Li5SbS3I2 (Pnnm): theory against experiment

Volume. Measurements give 24.13 Å³/atom (diffraction). Calculations give 24.24 Å³/atom with r2SCAN.